Relaxed structures from a DFT study of interstitial Fe in LiNbO3 (R3c)

They can include metastable forms and reference structures, such as a clean host or a free molecule. Learned potentials proposed many of the starting structures, and made any amorphous part.

A periodic cell (FeLi16Nb16O48, charge -2), relaxed in DD-RSH-CAM with forces of up to 0.12 eV/Å left:
81
Lattice="-5.1376 -8.8986 0 -10.2753 0 0 -5.1376 -2.9662 -9.2559" pbc="T T T"
Li -10.272 -11.795 -9.128
Nb -15.452 -5.922 -8.631
Nb -17.99 -10.39 -8.542
Nb -12.851 -10.413 -8.535
Nb -10.282 -5.897 -8.517
O -11.748 -2.794 -7.703
O -9.283 -10.681 -7.584
O -14.478 -10.602 -7.641
O -17.389 -8.882 -7.621
O -12.26 -8.834 -7.648
O -14.48 -7.183 -7.579
O -9.286 -7.234 -7.64
O -6.751 -6.205 -7.649
O -11.891 -6.139 -7.628
O -14.834 -4.483 -7.572
O -9.612 -4.433 -7.628
O -6.71 -2.736 -7.601
Li -10.272 -9.018 -6.952
Li -15.473 -8.915 -6.955
Li -12.807 -4.415 -6.998
Li -7.667 -4.427 -6.996
Nb -12.82 -7.459 -6.241
Nb -7.792 -7.43 -6.211
Nb -10.297 -2.935 -6.221
Nb -5.048 -3.058 -6.051
Li -15.384 -6.149 -6.031
O -6.308 -4.524 -5.614
O -13.468 -3.043 -5.507
O -16.388 -7.658 -5.382
O -13.452 -5.902 -5.392
O -10.894 -10.421 -5.259
O -16.013 -10.33 -5.333
O -13.86 -8.682 -5.301
O -8.749 -8.748 -5.328
O -11.228 -7.682 -5.327
O -8.387 -5.956 -5.289
O -11.236 -4.258 -5.338
O -8.65 -3.148 -5.327
Li -17.898 -10.33 -4.665
Li -12.879 -10.364 -4.576
Li -10.314 -5.836 -4.531
Fe -5.292 -4.82 -4.049
Nb -7.623 -4.366 -4.031
Nb -12.965 -4.339 -4.047
Nb -10.312 -8.897 -3.876
Nb -15.432 -8.808 -3.864
O -11.798 -5.674 -3.072
O -11.934 -9.075 -3.002
O -6.808 -9.063 -3.033
O -9.667 -7.402 -3.02
O -6.639 -5.765 -2.971
O -12.293 -2.843 -3.046
O -7.278 -2.755 -2.989
O -4.196 -1.283 -2.952
O -9.376 -1.238 -2.966
O -14.768 -7.389 -2.933
O -9.278 -4.702 -2.92
O -4.027 -4.73 -2.68
Li -10.298 -3.006 -2.506
Li -7.729 -7.355 -2.279
Li -12.807 -7.271 -2.28
Li -5.28 -2.867 -2.273
Nb -10.299 -5.854 -1.694
Nb -7.74 -1.484 -1.584
Nb -2.594 -1.489 -1.613
Nb -5.181 -5.91 -1.537
O -13.507 -8.868 -0.666
O -8.328 -8.858 -0.698
O -11.338 -7.181 -0.742
O -8.697 -6.185 -0.698
O -10.934 -4.372 -0.715
O -5.809 -4.4 -0.657
O -8.719 -2.778 -0.652
O -3.579 -2.753 -0.678
O -11.247 -1.674 -0.682
O -6.1 -1.709 -0.677
O -6.155 -7.251 -0.634
O -13.848 -6.199 -0.563
Li -7.734 -4.499 -0.05
Li -10.329 -8.793 -0.007
Li -12.872 -4.504 -0.02

A periodic cell (FeLi16Nb16O48, charge -2, net moment 2 μB), relaxed in DD-RSH-CAM with forces of up to 0.13 eV/Å left:
81
Lattice="-5.1376 -8.8986 0 -10.2753 0 0 -5.1376 -2.9662 -9.2559" pbc="T T T"
Li -15.446 -11.795 -9.227
Li -10.267 -11.784 -9.242
Li -12.896 -7.459 -9.239
Nb -15.442 -5.932 -8.773
Nb -12.932 -10.427 -8.591
Nb -17.944 -10.322 -8.532
Nb -10.205 -5.888 -8.525
O -9.328 -10.565 -7.678
O -14.855 -4.483 -7.651
O -14.53 -10.573 -7.597
O -17.345 -8.838 -7.59
O -12.313 -8.806 -7.609
O -9.258 -7.206 -7.587
O -14.461 -7.139 -7.643
O -6.721 -6.153 -7.636
O -11.904 -6.113 -7.581
O -9.657 -4.374 -7.58
O -11.871 -2.765 -7.618
O -6.748 -2.732 -7.586
Li -15.395 -8.875 -6.987
Li -12.831 -4.428 -6.993
Li -10.328 -8.961 -6.939
Li -7.63 -4.434 -6.906
Li -15.407 -5.919 -6.369
Nb -12.804 -7.41 -6.295
Nb -5.076 -2.945 -6.316
Nb -7.741 -7.372 -6.205
Nb -10.275 -2.945 -6.22
O -16.063 -10.292 -5.321
O -10.905 -10.231 -5.275
O -13.879 -8.657 -5.323
O -8.678 -8.682 -5.295
O -11.247 -7.589 -5.297
O -16.316 -7.483 -5.328
O -13.612 -5.891 -5.338
O -8.353 -5.881 -5.32
O -6.101 -4.42 -5.311
O -11.263 -4.257 -5.348
O -13.806 -3.13 -5.312
O -8.692 -3.103 -5.27
Li -17.975 -10.366 -4.679
Li -12.808 -10.339 -4.683
Li -10.264 -5.908 -4.547
Fe -5.155 -5.879 -4.18
Nb -12.799 -4.396 -3.955
Nb -15.394 -8.937 -3.924
Nb -10.332 -8.949 -3.947
Nb -7.687 -4.348 -3.92
O -6.763 -9.069 -3.06
O -11.934 -9.104 -2.97
O -14.787 -7.408 -2.955
O -9.669 -7.404 -2.998
O -11.845 -5.844 -2.955
O -9.421 -4.722 -2.997
O -12.212 -2.931 -3.004
O -7.019 -2.883 -2.99
O -9.287 -1.306 -3.014
O -4.147 -1.287 -2.993
O -6.719 -5.788 -2.837
O -4.231 -4.671 -2.84
Li -10.275 -3.028 -2.483
Li -12.867 -7.357 -2.266
Li -7.764 -7.34 -2.29
Li -5.091 -2.971 -2.311
Nb -10.324 -5.945 -1.717
Nb -2.565 -1.421 -1.686
Nb -7.678 -1.438 -1.583
Nb -5.194 -5.866 -1.478
O -13.494 -8.878 -0.688
O -11.322 -7.24 -0.66
O -8.705 -6.154 -0.673
O -10.955 -4.401 -0.721
O -8.714 -2.797 -0.748
O -11.22 -1.659 -0.725
O -8.37 -8.785 -0.608
O -6.134 -7.229 -0.586
O -13.805 -6.139 -0.622
O -5.819 -4.395 -0.561
O -3.678 -2.729 -0.603
O -6.123 -1.665 -0.628
Li -2.594 -4.42 0.001

A periodic cell (FeLi16Nb16O48, charge -1, net moment 7 μB), relaxed in DD-RSH-CAM with forces of up to 0.19 eV/Å left:
81
Lattice="-5.1376 -8.8986 0 -10.2753 0 0 -5.1376 -2.9662 -9.2559" pbc="T T T"
Nb -17.93 -10.383 -8.594
Nb -12.863 -10.327 -8.6
Nb -15.398 -5.978 -8.614
Nb -10.271 -5.955 -8.45
O -9.316 -10.557 -7.761
O -6.77 -2.802 -7.766
O -14.482 -10.546 -7.708
O -17.341 -8.903 -7.656
O -12.221 -8.859 -7.659
O -14.404 -7.224 -7.666
O -6.736 -6.134 -7.702
O -14.746 -4.417 -7.715
O -11.838 -2.796 -7.673
O -9.269 -7.267 -7.624
O -11.917 -6.151 -7.62
O -9.636 -4.464 -7.597
Li -10.251 -8.928 -6.978
Li -12.809 -4.46 -6.962
Li -15.409 -8.92 -6.921
Li -7.703 -4.464 -6.93
Nb -5.161 -2.983 -6.544
Nb -7.626 -7.41 -6.31
Nb -10.203 -2.909 -6.306
Nb -12.879 -7.422 -6.215
O -10.883 -10.394 -5.327
O -16.076 -10.246 -5.282
O -13.855 -8.723 -5.348
O -8.773 -8.707 -5.269
O -16.342 -7.601 -5.336
O -11.248 -7.642 -5.319
O -13.49 -5.928 -5.328
O -8.393 -5.849 -5.292
O -11.35 -4.259 -5.28
O -6.186 -4.289 -5.285
O -8.659 -3.139 -5.32
O -13.811 -3.192 -5.246
Li -17.975 -10.362 -4.736
Li -10.296 -5.911 -4.675
Li -12.843 -10.373 -4.649
Li -15.392 -5.97 -4.638
Nb -10.218 -8.86 -4.003
Nb -7.768 -4.581 -4.016
Nb -12.729 -4.401 -3.994
Fe -5.183 -2.996 -4.009
Nb -15.478 -8.963 -3.948
O -11.896 -9.157 -3.052
O -7.021 -2.946 -3.052
O -6.807 -9.12 -2.993
O -14.837 -7.357 -3.044
O -9.679 -7.382 -3.003
O -11.87 -5.764 -3.007
O -6.751 -5.746 -2.993
O -9.39 -4.66 -3.018
O -4.272 -4.582 -3.029
O -12.226 -2.938 -2.966
O -4.207 -1.388 -3.018
O -9.279 -1.282 -3.024
Li -12.867 -7.451 -2.402
Li -7.678 -7.419 -2.3
Li -10.225 -2.964 -2.349
Li -5.092 -3.033 -1.766
Nb -10.285 -5.922 -1.656
Nb -5.105 -5.936 -1.664
Nb -7.646 -1.484 -1.668
Nb -2.573 -1.477 -1.596
O -13.423 -8.875 -0.761
O -8.368 -8.853 -0.759
O -6.161 -7.203 -0.755
O -13.772 -6.156 -0.761
O -8.72 -2.771 -0.772
O -11.266 -7.222 -0.727
O -8.657 -6.142 -0.744
O -10.898 -4.404 -0.718
O -5.722 -4.43 -0.667
O -3.577 -2.762 -0.654
O -11.232 -1.682 -0.723
O -6.078 -1.748 -0.673
Li -15.386 -8.855 -0.273
Li -10.262 -8.899 -0.083
Li -12.843 -4.447 -0.076
Li -7.646 -4.43 -0.068

A periodic cell (FeLi16Nb16O48, charge +1, net moment 3 μB), relaxed in DD-RSH-CAM with forces of up to 0.18 eV/Å left:
81
Lattice="-5.1376 -8.8986 0 -10.2753 0 0 -5.1376 -2.9662 -9.2559" pbc="T T T"
Nb -17.962 -10.402 -8.811
Nb -15.412 -5.959 -8.615
Nb -10.344 -5.878 -8.555
Nb -12.885 -10.367 -8.545
O -12.236 -8.836 -7.682
O -14.41 -7.226 -7.656
O -9.331 -7.173 -7.663
O -11.945 -6.134 -7.67
O -9.725 -4.36 -7.668
O -6.718 -2.735 -7.657
O -14.491 -10.582 -7.649
O -9.312 -10.56 -7.602
O -17.47 -8.878 -7.614
O -6.786 -6.159 -7.643
O -14.848 -4.406 -7.611
O -11.901 -2.688 -7.636
Li -15.467 -8.9 -7.029
Li -12.863 -4.42 -7.01
Li -7.746 -4.433 -6.997
Fe -10.254 -8.898 -6.904
Li -17.998 -10.34 -6.308
Nb -7.64 -7.374 -6.306
Nb -5.13 -3.018 -6.271
Nb -12.944 -7.38 -6.235
Nb -10.315 -2.952 -6.228
O -16.165 -10.336 -5.361
O -10.916 -10.345 -5.367
O -8.702 -8.739 -5.35
O -11.243 -7.659 -5.42
O -11.318 -4.248 -5.356
O -13.894 -8.7 -5.348
O -16.362 -7.626 -5.339
O -13.492 -5.873 -5.334
O -8.339 -5.882 -5.342
O -6.163 -4.223 -5.305
O -8.701 -3.168 -5.346
O -13.76 -3.095 -5.348
Li -12.859 -10.376 -4.698
Li -10.301 -5.947 -4.71
Li -5.153 -5.911 -4.614
Li -2.598 -1.461 -4.209
Nb -7.733 -4.477 -3.976
Nb -15.453 -8.88 -3.913
Nb -10.276 -8.92 -3.933
Nb -12.86 -4.409 -3.907
O -11.919 -9.104 -3.054
O -4.215 -4.658 -3.057
O -9.306 -1.277 -3.052
O -6.789 -9.124 -2.999
O -14.835 -7.368 -3.044
O -9.708 -7.386 -3.04
O -11.867 -5.711 -3.047
O -6.716 -5.728 -3.032
O -9.358 -4.648 -3.029
O -12.257 -2.904 -2.986
O -7.159 -2.929 -3.006
O -4.146 -1.285 -2.993
Li -12.872 -7.39 -2.508
Li -7.731 -7.42 -2.352
Li -5.174 -2.975 -2.368
Li -10.291 -2.937 -2.361
Nb -10.226 -5.87 -1.683
Nb -7.697 -1.51 -1.689
Nb -5.207 -5.902 -1.615
Nb -2.598 -1.471 -1.525
O -13.497 -8.839 -0.758
O -8.359 -8.837 -0.69
O -11.288 -7.155 -0.692
O -6.161 -7.203 -0.717
O -8.659 -6.154 -0.736
O -13.828 -6.115 -0.744
O -10.898 -4.381 -0.695
O -5.784 -4.383 -0.734
O -3.599 -2.764 -0.68
O -8.752 -2.706 -0.684
O -11.251 -1.673 -0.668
O -6.111 -1.686 -0.73
Li -10.283 -8.86 -0.028
Li -5.163 -8.891 -0.034
Li -7.724 -4.421 -0.049
Li -2.589 -4.442 -0.037

A periodic cell (FeLi16Nb16O48, charge +5, net moment 7 μB), relaxed in HSE06 with forces of up to 0.10 eV/Å left:
81
Lattice="-5.1376 -8.8986 0 -10.2753 0 0 -5.1376 -2.9662 -9.2559" pbc="T T T"
Nb -17.766 -10.331 -8.886
Nb -15.449 -6.029 -8.638
Nb -10.386 -5.856 -8.585
Nb -12.87 -10.395 -8.542
O -17.452 -8.921 -7.662
O -14.425 -7.264 -7.661
O -11.958 -6.153 -7.661
O -6.81 -6.179 -7.666
O -14.743 -4.454 -7.67
O -9.724 -4.366 -7.666
O -14.467 -10.578 -7.645
O -9.405 -10.446 -7.64
O -12.123 -8.857 -7.618
O -9.376 -7.264 -7.644
O -11.931 -2.694 -7.646
O -6.664 -2.746 -7.598
Li -12.763 -4.417 -7.034
Li -7.835 -4.408 -6.974
Li -15.42 -8.935 -6.926
Fe -10.332 -8.747 -6.865
Nb -5.123 -3.249 -6.372
Li -17.828 -10.323 -6.282
Nb -7.675 -7.306 -6.271
Nb -12.999 -7.36 -6.217
Nb -10.304 -2.967 -6.216
O -8.804 -8.797 -5.472
O -16.148 -10.327 -5.368
O -10.778 -10.289 -5.43
O -11.231 -7.665 -5.398
O -11.36 -4.244 -5.363
O -13.82 -2.973 -5.404
O -13.91 -8.709 -5.347
O -16.413 -7.637 -5.333
O -13.531 -5.853 -5.325
O -8.384 -5.882 -5.347
O -6.159 -4.323 -5.323
O -8.681 -3.182 -5.342
Li -10.334 -5.887 -4.776
Li -5.144 -5.943 -4.507
Li -7.959 -1.477 -4.52
Li -2.676 -1.499 -4.184
Nb -15.496 -8.879 -3.9
Nb -12.849 -4.433 -3.877
Nb -7.696 -4.419 -3.916
Nb -10.291 -8.822 -3.809
O -14.859 -7.355 -3.054
O -4.235 -4.652 -3.061
O -7.114 -2.882 -3.06
O -11.943 -9.078 -3.049
O -6.819 -9.125 -2.985
O -9.6 -7.311 -3.027
O -11.86 -5.725 -3.03
O -6.745 -5.723 -3.007
O -9.379 -4.612 -3.021
O -12.274 -2.888 -2.984
O -9.3 -1.283 -3.041
O -4.176 -1.254 -2.967
Li -12.934 -7.358 -2.599
Li -5.166 -2.962 -2.369
Li -10.33 -2.872 -2.445
Li -7.652 -7.427 -2.308
Nb -10.148 -5.822 -1.689
Nb -5.18 -5.891 -1.605
Nb -7.764 -1.484 -1.614
Nb -2.601 -1.498 -1.514
O -11.177 -7.273 -0.781
O -13.773 -6.136 -0.766
O -13.529 -8.846 -0.721
O -6.138 -7.215 -0.699
O -8.634 -6.099 -0.682
O -10.946 -4.423 -0.689
O -5.793 -4.378 -0.721
O -8.751 -2.788 -0.721
O -3.607 -2.783 -0.659
O -11.228 -1.708 -0.669
O -6.124 -1.682 -0.712
O -8.318 -8.826 -0.648
Li -15.462 -8.916 -0.352
Li -2.671 -4.436 -0.069
Li -7.664 -4.429 -0.008
Li -5.047 -0.024 -0.001

A periodic cell (FeLi16Nb16O48, charge +4, net moment 4 μB), relaxed in HSE06 with forces of up to 0.14 eV/Å left:
81
Lattice="-5.1376 -8.8986 0 -10.2753 0 0 -5.1376 -2.9662 -9.2559" pbc="T T T"
Nb -17.834 -10.291 -8.849
Nb -12.866 -10.429 -8.555
Nb -15.401 -5.882 -8.587
Nb -10.37 -5.897 -8.564
O -14.48 -10.573 -7.656
O -17.415 -8.869 -7.689
O -14.41 -7.253 -7.674
O -6.799 -6.151 -7.676
O -11.968 -6.148 -7.683
O -9.733 -4.385 -7.663
O -6.717 -2.791 -7.653
O -9.477 -10.297 -7.556
O -12.035 -8.895 -7.624
O -9.406 -7.321 -7.622
O -14.792 -4.369 -7.644
O -11.97 -2.667 -7.637
Li -15.449 -8.926 -6.983
Li -12.825 -4.39 -6.996
Li -7.799 -4.396 -6.985
Fe -10.283 -8.904 -6.767
Li -17.963 -10.325 -6.317
Nb -12.996 -7.401 -6.29
Nb -7.659 -7.286 -6.297
Nb -10.309 -2.959 -6.22
Nb -5.162 -3.025 -6.228
O -8.786 -8.782 -5.474
O -11.132 -7.743 -5.53
O -16.18 -10.33 -5.368
O -10.925 -10.305 -5.378
O -13.896 -8.725 -5.374
O -8.363 -5.859 -5.369
O -11.324 -4.258 -5.362
O -13.776 -3.077 -5.363
O -16.413 -7.631 -5.342
O -13.462 -5.923 -5.329
O -6.153 -4.262 -5.317
O -8.686 -3.16 -5.342
Li -12.889 -10.353 -4.675
Li -10.294 -5.928 -4.731
Li -5.141 -5.937 -4.563
Li -2.614 -1.527 -4.21
Nb -15.475 -8.907 -3.903
Nb -12.841 -4.437 -3.892
Nb -7.715 -4.399 -3.916
Nb -10.288 -8.896 -3.827
O -14.85 -7.371 -3.067
O -9.632 -7.359 -3.065
O -4.222 -4.667 -3.08
O -11.945 -9.061 -3.029
O -6.814 -9.136 -2.999
O -11.841 -5.746 -3.044
O -6.74 -5.72 -3.038
O -9.374 -4.629 -3.024
O -12.249 -2.917 -2.968
O -7.11 -2.888 -3.035
O -9.301 -1.292 -3.027
O -4.163 -1.308 -2.971
Li -12.917 -7.349 -2.561
Li -10.315 -2.907 -2.372
Li -7.694 -7.42 -2.348
Li -5.169 -2.99 -2.34
Nb -10.199 -5.811 -1.661
Nb -5.203 -5.91 -1.627
Nb -7.756 -1.451 -1.613
Nb -2.593 -1.501 -1.519
O -11.24 -7.257 -0.764
O -13.789 -6.125 -0.786
O -13.549 -8.843 -0.693
O -8.35 -8.844 -0.669
O -6.175 -7.222 -0.743
O -8.654 -6.115 -0.696
O -10.912 -4.399 -0.701
O -5.789 -4.378 -0.75
O -8.75 -2.766 -0.704
O -3.588 -2.79 -0.652
O -11.216 -1.69 -0.663
O -6.127 -1.686 -0.703
Li -5.193 -8.849 -0.116
Li -7.694 -4.432 -0.071
Li -2.604 -4.431 -0.066
Li -5.113 -0.016 -0.007

A periodic cell (FeLi16Nb16O48, charge -1, net moment 1 μB), relaxed in HSE06 with forces of up to 0.16 eV/Å left:
81
Lattice="-5.1376 -8.8986 0 -10.2753 0 0 -5.1376 -2.9662 -9.2559" pbc="T T T"
Nb -15.436 -6.018 -8.674
Nb -17.939 -10.385 -8.6
Nb -12.883 -10.333 -8.572
Nb -10.274 -5.925 -8.436
O -6.776 -2.83 -7.778
O -14.518 -10.592 -7.659
O -9.322 -10.527 -7.732
O -14.404 -7.239 -7.679
O -6.765 -6.137 -7.679
O -14.75 -4.416 -7.742
O -11.839 -2.809 -7.672
O -17.345 -8.886 -7.639
O -12.211 -8.877 -7.647
O -9.293 -7.261 -7.603
O -11.932 -6.134 -7.63
O -9.615 -4.411 -7.604
Li -10.268 -8.92 -6.964
Li -12.859 -4.441 -6.954
Li -15.409 -8.898 -6.947
Li -7.695 -4.458 -6.95
Nb -5.153 -3.008 -6.576
Nb -7.634 -7.41 -6.304
Nb -12.89 -7.401 -6.218
Nb -10.277 -2.928 -6.225
O -10.963 -10.413 -5.397
O -13.874 -8.743 -5.355
O -11.251 -7.595 -5.355
O -16.079 -10.332 -5.338
O -8.744 -8.709 -5.274
O -16.325 -7.628 -5.342
O -13.524 -5.905 -5.332
O -8.377 -5.864 -5.291
O -11.279 -4.288 -5.35
O -6.147 -4.292 -5.278
O -13.748 -3.208 -5.315
O -8.667 -3.135 -5.334
Li -12.857 -10.369 -4.675
Li -7.719 -10.353 -4.69
Li -15.422 -5.939 -4.677
Li -10.282 -5.955 -4.645
Nb -10.273 -8.904 -4.069
Nb -7.738 -4.561 -3.995
Nb -12.79 -4.396 -3.952
Fe -5.135 -2.928 -4.045
Nb -15.419 -8.893 -3.899
O -11.872 -5.767 -3.05
O -11.916 -9.136 -3.036
O -6.784 -9.115 -3.031
O -14.783 -7.367 -3.031
O -9.632 -7.327 -2.971
O -6.717 -5.78 -2.998
O -9.366 -4.612 -3.015
O -4.248 -4.574 -3.031
O -12.162 -2.947 -2.996
O -6.989 -2.941 -3.04
O -4.12 -1.48 -3.008
O -9.284 -1.305 -3.038
Li -12.815 -7.437 -2.352
Li -7.722 -7.432 -2.335
Li -10.249 -2.969 -2.312
Li -5.11 -2.974 -1.778
Nb -10.223 -5.996 -1.72
Nb -7.643 -1.479 -1.662
Nb -5.144 -5.919 -1.603
Nb -2.616 -1.471 -1.606
O -13.45 -8.868 -0.754
O -8.385 -8.842 -0.762
O -13.774 -6.125 -0.751
O -8.702 -2.779 -0.771
O -11.276 -7.219 -0.724
O -6.136 -7.235 -0.735
O -8.621 -6.115 -0.7
O -10.909 -4.393 -0.728
O -5.75 -4.407 -0.66
O -11.225 -1.69 -0.747
O -6.057 -1.719 -0.659
O -3.571 -2.787 -0.638
Li -15.4 -8.917 -0.22
Li -12.816 -4.455 -0.074
Li -10.291 -8.89 -0.028
Li -7.705 -4.417 -0.031

A periodic cell (FeLi16Nb16O48, charge +5, net moment 3 μB), relaxed in DD-RSH-CAM with forces of up to 0.15 eV/Å left:
81
Lattice="-5.1376 -8.8986 0 -10.2753 0 0 -5.1376 -2.9662 -9.2559" pbc="T T T"
Nb -17.762 -10.328 -8.888
Nb -15.453 -6.03 -8.632
Nb -10.384 -5.861 -8.581
Nb -12.863 -10.395 -8.539
O -17.478 -8.934 -7.658
O -14.415 -7.245 -7.659
O -11.947 -6.165 -7.661
O -6.795 -6.201 -7.663
O -14.764 -4.46 -7.664
O -9.745 -4.372 -7.662
O -14.446 -10.594 -7.643
O -9.421 -10.434 -7.648
O -12.124 -8.862 -7.619
O -9.384 -7.259 -7.639
O -11.929 -2.675 -7.649
O -6.654 -2.731 -7.595
Li -12.763 -4.414 -7.041
Li -7.841 -4.404 -6.98
Li -15.414 -8.938 -6.933
Fe -10.322 -8.756 -6.859
Nb -5.127 -3.263 -6.373
Li -17.818 -10.321 -6.289
Nb -7.68 -7.31 -6.267
Nb -12.997 -7.365 -6.22
Nb -10.305 -2.968 -6.22
O -8.812 -8.769 -5.478
O -16.13 -10.332 -5.37
O -10.768 -10.297 -5.438
O -11.237 -7.691 -5.409
O -11.363 -4.224 -5.363
O -13.839 -2.987 -5.415
O -13.914 -8.689 -5.343
O -16.426 -7.653 -5.335
O -13.504 -5.866 -5.321
O -8.361 -5.883 -5.346
O -6.165 -4.309 -5.318
O -8.699 -3.196 -5.335
Li -10.335 -5.889 -4.791
Li -5.138 -5.944 -4.513
Li -7.983 -1.477 -4.516
Li -2.676 -1.5 -4.189
Nb -15.498 -8.876 -3.9
Nb -12.846 -4.434 -3.882
Nb -7.701 -4.42 -3.91
Nb -10.288 -8.809 -3.804
O -14.877 -7.358 -3.054
O -4.218 -4.665 -3.061
O -7.141 -2.882 -3.058
O -11.925 -9.086 -3.046
O -6.808 -9.137 -2.986
O -9.621 -7.309 -3.014
O -11.851 -5.704 -3.028
O -6.735 -5.701 -3.006
O -9.365 -4.628 -3.007
O -12.292 -2.89 -2.988
O -9.303 -1.259 -3.028
O -4.17 -1.233 -2.974
Li -12.934 -7.351 -2.614
Li -10.332 -2.868 -2.457
Li -5.167 -2.963 -2.376
Li -7.647 -7.424 -2.309
Nb -10.146 -5.819 -1.677
Nb -5.176 -5.891 -1.605
Nb -7.766 -1.487 -1.608
Nb -2.602 -1.498 -1.516
O -11.184 -7.253 -0.771
O -13.784 -6.147 -0.76
O -13.511 -8.845 -0.716
O -6.139 -7.199 -0.701
O -8.643 -6.114 -0.68
O -10.926 -4.424 -0.682
O -5.771 -4.385 -0.717
O -8.763 -2.765 -0.715
O -3.611 -2.761 -0.659
O -11.244 -1.723 -0.665
O -6.139 -1.704 -0.709
O -8.295 -8.831 -0.643
Li -15.464 -8.92 -0.38
Li -2.678 -4.433 -0.076
Li -7.656 -4.434 -0.009
Li -5.04 -0.024 -0.004

A periodic cell (FeLi16Nb16O48, charge +4, net moment 6 μB), relaxed in DD-RSH-CAM with forces of up to 0.15 eV/Å left:
81
Lattice="-5.1376 -8.8986 0 -10.2753 0 0 -5.1376 -2.9662 -9.2559" pbc="T T T"
Nb -17.764 -10.33 -8.886
Nb -12.869 -10.389 -8.558
Nb -15.423 -5.904 -8.561
Nb -10.385 -5.882 -8.563
O -17.45 -8.925 -7.68
O -14.422 -7.219 -7.653
O -6.807 -6.201 -7.679
O -11.963 -6.137 -7.665
O -9.738 -4.379 -7.669
O -6.652 -2.718 -7.655
O -14.45 -10.598 -7.649
O -9.397 -10.381 -7.639
O -12.148 -8.843 -7.648
O -9.412 -7.274 -7.623
O -14.851 -4.378 -7.641
O -11.929 -2.673 -7.645
Li -15.435 -8.925 -6.98
Li -12.834 -4.375 -7.01
Li -7.803 -4.409 -6.997
Fe -10.372 -8.79 -6.813
Li -17.855 -10.339 -6.285
Nb -7.679 -7.318 -6.263
Nb -13.004 -7.351 -6.238
Nb -10.295 -2.977 -6.216
Nb -5.19 -3.05 -6.204
O -8.781 -8.774 -5.499
O -16.14 -10.342 -5.366
O -10.897 -10.281 -5.438
O -13.919 -8.684 -5.356
O -11.247 -7.67 -5.429
O -11.33 -4.24 -5.354
O -13.789 -3.052 -5.401
O -16.424 -7.649 -5.336
O -13.508 -5.866 -5.322
O -8.352 -5.883 -5.347
O -6.164 -4.272 -5.292
O -8.682 -3.19 -5.344
Li -12.904 -10.338 -4.674
Li -10.318 -5.925 -4.745
Li -5.151 -5.951 -4.527
Li -2.603 -1.503 -4.189
Nb -15.47 -8.899 -3.905
Nb -12.85 -4.434 -3.892
Nb -7.708 -4.423 -3.903
Nb -10.3 -8.886 -3.847
O -14.866 -7.365 -3.066
O -9.656 -7.363 -3.071
O -4.216 -4.666 -3.062
O -6.799 -9.151 -3
O -11.93 -9.105 -3.034
O -11.857 -5.714 -3.032
O -6.732 -5.712 -3.014
O -9.371 -4.641 -3.026
O -12.28 -2.906 -2.984
O -7.132 -2.911 -3.021
O -9.293 -1.272 -3.027
O -4.155 -1.275 -2.983
Li -12.914 -7.364 -2.612
Li -10.329 -2.89 -2.378
Li -7.685 -7.442 -2.341
Li -5.172 -2.983 -2.33
Nb -10.179 -5.813 -1.675
Nb -5.171 -5.903 -1.61
Nb -7.758 -1.478 -1.611
Nb -2.607 -1.505 -1.528
O -11.19 -7.272 -0.777
O -13.772 -6.15 -0.777
O -13.517 -8.848 -0.702
O -8.305 -8.842 -0.668
O -6.131 -7.208 -0.71
O -8.644 -6.132 -0.715
O -10.889 -4.427 -0.695
O -5.767 -4.392 -0.724
O -3.611 -2.766 -0.653
O -8.759 -2.749 -0.696
O -11.242 -1.732 -0.682
O -6.133 -1.704 -0.71
Li -15.487 -8.94 -0.233
Li -2.616 -4.421 -0.062
Li -7.697 -4.423 -0.039
Li -5.046 -0.049 -0.022

A periodic cell (FeLi16Nb16O48, charge +4, atomic moments summing to 3.9 μB), relaxed in r2SCAN with forces of up to 0.27 eV/Å left:
81
Lattice="-5.1376 -8.8986 0 -10.2753 0 0 -5.1376 -2.9662 -9.2559" pbc="T T T"
Li -10.251 -2.988 -9.24
Nb -17.84 -10.308 -8.85
Nb -12.883 -10.416 -8.565
Nb -15.407 -5.897 -8.587
Nb -10.372 -5.891 -8.577
O -14.534 -10.539 -7.659
O -17.382 -8.863 -7.664
O -14.428 -7.313 -7.686
O -12.005 -6.117 -7.679
O -6.844 -6.116 -7.688
O -14.739 -4.351 -7.66
O -9.679 -4.363 -7.673
O -6.721 -2.826 -7.652
O -9.486 -10.275 -7.586
O -12.033 -8.871 -7.641
O -9.409 -7.366 -7.631
O -11.975 -2.719 -7.629
Li -15.455 -8.918 -6.955
Li -12.826 -4.397 -6.971
Li -7.796 -4.405 -6.969
Fe -10.289 -8.898 -6.788
Li -17.941 -10.332 -6.292
Nb -12.993 -7.392 -6.279
Nb -7.662 -7.298 -6.273
Nb -10.301 -2.96 -6.227
Nb -5.161 -3.042 -6.239
O -11.11 -7.71 -5.534
O -16.225 -10.313 -5.367
O -10.948 -10.279 -5.402
O -13.885 -8.777 -5.371
O -8.751 -8.81 -5.444
O -8.42 -5.836 -5.373
O -11.313 -4.311 -5.369
O -8.632 -3.124 -5.353
O -13.735 -3.038 -5.369
O -16.35 -7.586 -5.343
O -13.533 -5.888 -5.334
O -6.138 -4.328 -5.327
Li -12.875 -10.348 -4.654
Li -10.307 -5.941 -4.721
Li -5.139 -5.939 -4.536
Li -2.606 -1.515 -4.204
Nb -15.471 -8.904 -3.908
Nb -12.85 -4.43 -3.903
Nb -7.716 -4.404 -3.924
Nb -10.279 -8.894 -3.836
O -14.8 -7.352 -3.063
O -9.587 -7.332 -3.074
O -11.854 -5.797 -3.053
O -4.265 -4.625 -3.08
O -6.853 -9.101 -3.006
O -11.982 -9.034 -3.049
O -6.753 -5.778 -3.042
O -9.414 -4.583 -3.039
O -12.205 -2.895 -2.979
O -7.048 -2.869 -3.047
O -4.171 -1.356 -2.979
O -9.306 -1.346 -3.037
Li -12.915 -7.357 -2.534
Li -7.7 -7.424 -2.325
Li -5.167 -2.986 -2.314
Li -10.318 -2.904 -2.345
Nb -10.209 -5.817 -1.673
Nb -5.202 -5.91 -1.628
Nb -7.757 -1.458 -1.627
Nb -2.595 -1.502 -1.525
O -11.215 -7.308 -0.777
O -13.751 -6.079 -0.786
O -5.847 -4.357 -0.751
O -13.598 -8.831 -0.703
O -8.406 -8.826 -0.684
O -6.162 -7.274 -0.737
O -8.617 -6.083 -0.704
O -10.972 -4.384 -0.703
O -8.732 -2.825 -0.717
O -3.58 -2.846 -0.659
O -11.176 -1.653 -0.679
O -6.084 -1.65 -0.712
Li -5.199 -8.868 -0.088
Li -7.702 -4.43 -0.034
Li -2.601 -4.433 -0.023
